diamond-cubic silicon in Fd-3m, cubic (at p = 1.5 GPa) was studied in HSE06, where its theoretical smallest direct gap equals 3.361 eV. Experiment gives Si (Fd-3m) at ambient pressure a smallest direct gap of 3.29 eV (single crystal, 300 K, low-field Schottky-barrier electroreflectance).
Cu2InGaS4 in I-4 was studied in r2SCAN, where its theoretical band gap equals 0.63 eV.
Within rev-vdW-DF2, As2CoAlO6 in Pmm2, orthorhombic is found to have a volume of 11.6 Å³/atom.
zinc-blende aluminum phosphide in F-43m, cubic (+2.25% (001) biaxial strain) was studied in PBE, where its density equals 2.256 g/cm³, its mean distance to the nearest neighbour equals 2.403 Å, its shortest distance from Al to its first shell of neighbours equals 2.403 Å, its longest distance from Al to its first shell of neighbours equals 2.403 Å and its strain normal to the (001) plane equals -2.243 %. As measured, unstrained AlP (F-43m) has a density of 2.42 g/cm³.
Within HSE06, a sheet of VReS4 (+3% uniaxial strain along a shortest lattice vector) is found to have an electron affinity of 4.63 eV.
Within PET-OMat-S+D3(BJ) (machine-learned potential), ordered InSe0.75S0.25 in P3m1, trigonal (remark: without LO-TO splitting) is found to have a top optical phonon of 259 cm-1.
Within PBE, Al5VCa3 in P63/mmc, hexagonal is found to have a largest spin moment on one atom of 2.350 μB.
GeAs2S2Te2 in I-4m2 was studied in PET-MAD-S 1.6 (machine-learned potential) (remark: without LO-TO splitting), where its top optical phonon equals 222 cm-1.